Calculations on MoNi (space group R-3m) with MACE-MPA-0 (machine-learned potential) yield a ΔH_f of 0.19 eV/atom.

Calculations on NbW₂ReS₈ (space group Pmm2) (-0.8% uniaxial strain along [001]) with rev-vdW-DF2 yield a mean atomic volume of 18.0 Å^3/atom.

Calculations on MgGe₂O₃ (space group P4mm) with rev-vdW-DF2 yield a directional harmonic mean hole mass ⟨1/m_h*⟩⁻¹ of 1.319 m0.

With PET-OMat-S (machine-learned potential), we obtain for GeMo₃C₃Sn (space group P3m1) (remark: without LO-TO splitting) a maximum zone-center phonon frequency (no LO-TO splitting) of 674 cm-1.

With GGA-PBEsol, we obtain for aluminum arsenide (-0.75% uniaxial strain along [111]) a lowest zone-center optical phonon frequency (negative if imaginary) of 354.6 cm-1.

With LDA, we obtain for mercurous bromide (space group I4/mmm) (remark: doubtful: it includes the strain energy of another functional's geometry) a ΔH_f of -0.59 eV/atom. In experiments on it, the formation enthalpy is -206.94 kJ/mol for Hg2Br2 (β, tetragonal, 298.15 K).

With GGA-PBE, we obtain for HfTaTiO₆ (space group Imm2) a net magnetization of 0.11 Bohr magnetons per atom.

With PBE+D3(BJ), we obtain for Au5Sn (space group R32) a DOS within ~0.2 eV of E_F of 0.286 states/eV per atom.

Calculations on rhombohedral chromium(III) chloride (-1.5% uniaxial strain along [11-20]) with r2SCAN+rVV10 yield a net magnetization of 0.75 Bohr magnetons per atom. In the lab, unstrained CrCl3 (rhombohedral low-temperature phase, R-3) shows a saturation moment per atom of 0.75 μB (in a saturating field, 2 K, magnetization).

With GGA-PBE, we obtain for ordered Zr₀.₅Ti₀.₅Si (space group Pmn2₁) (-3% biaxial strain in the (001) plane) a d_max from Si to its first coordination shell of 2.916 Å and a strain perpendicular to the (001) plane of 1.635 %.

Calculations on Ti₄V₃MoN₄ (space group Pmm2) (+3% biaxial strain in the (010) plane, other dimensions held) with GGA-PBEsol yield a ⟨d_NN⟩ of 1.998 Å, a shortest N–X distance (X in the first shell) of 1.950 Å and a d_max from N to its first coordination shell of 2.098 Å.

With PBE+D3(BJ), we obtain for SnPN₃ (space group Amm2) (remark: doubtful) a m_e* of 0.53 m0.

With GGA-PBE, we obtain for YAlN₂ (space group R-3m) an elastic stiffness c13 of 86.54 GPa, an elastic stiffness c33 of 403.9 GPa, an elastic stiffness c44 of 97.55 GPa, a Hill-averaged Poisson ratio of 0.298, a longitudinal wave speed c_L in a polycrystal of 7.644 km/s and an isotropic aggregate V_S of 4.101 km/s.

Calculations on SrHfSi₃O₉ (space group P-6c2) with GGA-PBEsol yield a mean atomic volume of 13.6 Å^3/atom.

With PET-OMat-S (machine-learned potential), we obtain for ordered Sn₀.₂₅Si₀.₇₅O₂ (space group Cmmm) (+1% biaxial strain in the (001) plane) an E(ε) − E(0) of 2.140 meV atom⁻¹ and a mean in-plane stress σ_∥ (positive = tensile) of 3.651 GPa.

Calculations on FeMoPBi (space group Pm) (on the lattice of FeMoPSb) with GGA-PBE yield a net magnetization of 0.09 Bohr magnetons per atom.

Calculations on ordered BaAl₀.₂₅Ga₀.₇₅SiH (space group P3m1) with GGA-PBEsol yield a mean atomic volume of 20.0 Å^3/atom.

Calculations on Ta₃SbS₁₀ (space group P4mm) with PET-OMat-S (machine-learned potential) yield a mean atomic volume of 38.9 Å^3/atom.

Calculations on B₂NSb (space group R3m) with GGA-PBEsol yield a mean atomic volume of 11.9 Å^3/atom.

Calculations on Hf₂TiSiO₈ (space group Cmm2) (-2% biaxial strain in the (100) plane) with GGA-PBE yield a d_max from Si to its first coordination shell of 1.847 Å and a strain perpendicular to the (100) plane of 0.676 %.

With PBE0, we obtain for Ag₃NbS₄ (space group P-43m) a calculated band gap of 3.32 eV.

With HSE06@PBE, we obtain for NaLi2F3 (space group I4/mmm) (-2% uniaxial strain along [001]) a calculated direct gap E_g,dir of 9.531 eV.

Calculations on Ba2TiPbO6 (space group P4/mmm) with GGA-PBEsol yield a mean atomic volume of 14.2 Å^3/atom.

Calculations on Zr4Al2SbP (space group Pm) (+3% biaxial strain in the (001) plane) with GGA-PBEsol yield a DOS within ~0.2 eV of E_F of 0.325 states/eV per atom, an E(ε) − E(0) of 19.49 meV atom⁻¹ and a mean in-plane stress σ_∥ (positive = tensile) of 5.391 GPa.

With HSE03, we obtain for gallium phosphide a calculated band gap of 2.09 eV. As measured, it has a band gap of 2.35 eV (an indirect gap, at 1.3 K).

Calculations on t-hafnia (+1.6% uniaxial strain along [100]) with vdW-DF2 yield an E(ε) − E(0) of 1.559 meV atom⁻¹ and a σ_uniaxial (tensile > 0) of 2.860 GPa.

With PBE0@PBE, we obtain for ordered Ge₁.₅Si₁.₅N₄ (space group R3) (+2.25% biaxial strain in the (0001) plane, other dimensions held) a calculated band gap of 4.35 eV.

Calculations on wurtzite cadmium telluride (space group P6₃mc) (+1% uniaxial strain along [1-100]) with GGA-PBEsol yield a unit-cell parameter a of 4.598 Å, a c-axis length of 7.478 Å, a mass per unit volume of 5.865 g/cm³, a ⟨d_NN⟩ of 2.803 Å, a shortest Cd–X distance (X in the first shell) of 2.803 Å and a d_max from Cd to its first coordination shell of 2.808 Å. When unstrained CdTe (P63mc) is measured, a = 4.57, c = 7.47 Å. When unstrained CdTe (wurtzite, P63mc) is measured, the density is 5.9 g/cm³ (300 K).

With PBE+U, we obtain for Gd2AgGe3 (space group Fmmm) a largest local magnetic moment (spin contribution) of 6.940 μB.

With GGA-PBEsol, we obtain for GeZrO₄ (space group Cmmm) (+2% uniaxial strain along [010]) (remark: without LO-TO splitting) a maximum zone-center phonon frequency (no LO-TO splitting) of 761 cm-1. Experiment gives unstrained GeZrO4 (I41/a) a highest zone-centre phonon of 802 cm⁻¹ (powder, Raman spectroscopy).

With GGA-PBE, we obtain for bismuth-IV (-1.6% biaxial strain in the (001) plane) a DOS within ~0.2 eV of E_F of 0.568 states/eV per atom.

Calculations on FePSe₃ (space group R-3) with LDA (remark: doubtful: it includes the strain energy of another functional's geometry) yield a ΔH_f of -0.17 eV/atom.